{"compound": "BiLiOTe", "space_group": "P3m1", "method": "vdW-DF3-opt2", "atomic volume [Å³ per atom]": 21.8}
{"compound": "Ba2BiSb2", "space_group": "Immm", "method": "GGA-PBEsol", "atomic volume [Å³ per atom]": 35.5, "experiment": "volume 36.55 Å³/atom (293 K, diffraction)"}
{"compound": "SrRh2", "space_group": "Fd-3m", "method": "r²SCAN", "atomic volume [Å³ per atom]": 19.0}
{"compound": "Nb5Pt3", "space_group": "C2", "method": "r²SCAN", "atomic volume [Å³ per atom]": 16.9}
{"compound": "NaZrS2", "space_group": "R-3m", "method": "r²SCAN", "atomic volume [Å³ per atom]": 19.9}
{"compound": "Ca3La(BO3)3", "space_group": "Ama2", "method": "GGA-PBEsol", "atomic volume [Å³ per atom]": 12.6}
{"compound": "S3Sb2", "space_group": "P21/m", "method": "r²SCAN", "atomic volume [Å³ per atom]": 26.3, "experiment": "S3Sb2 (Pnma): volume 24.36 Å³/atom (diffraction)"}
{"compound": "F3Mo", "space_group": "R-3c", "method": "HSE", "atomic volume [Å³ per atom]": 15.7, "experiment": "volume 14.10 Å³/atom (diffraction)"}
{"compound": "BiSb", "space_group": "R3m", "method": "r²SCAN+D4", "atomic volume [Å³ per atom]": 33.4}
{"compound": "As4S", "space_group": "Pmma", "method": "r²SCAN+rVV10", "atomic volume [Å³ per atom]": 26.0}
{"compound": "H2PdRb", "space_group": "P4/mmm", "method": "r²SCAN", "atomic volume [Å³ per atom]": 15.4}
{"compound": "BaPb3S4", "space_group": "R3m", "method": "r²SCAN+rVV10", "atomic volume [Å³ per atom]": 28.4}
{"compound": "AgAu4", "space_group": "I4/m", "method": "r²SCAN", "atomic volume [Å³ per atom]": 17.5}
{"compound": "ThFe5", "space_group": "P6/mmm", "method": "r²SCAN", "atomic volume [Å³ per atom]": 15.3, "experiment": "volume 15.34 Å³/atom (diffraction)"}
{"compound": "Ag2S2Sr", "space_group": "P-3m1", "method": "r²SCAN", "atomic volume [Å³ per atom]": 22.3}
{"compound": "Ba5CdSb2", "space_group": "I4/mcm", "method": "r²SCAN+rVV10", "atomic volume [Å³ per atom]": 39.8}